| formula | symmetry | theory | calculated bandgap [eV] | experiment |
|---|---|---|---|---|
| WSSe | P-6m2 | PBE0@PBE | 1.96 | WSSe (P3m1): optical gap = 1.9 eV (film, 1 layer, 0 K, photoluminescence) |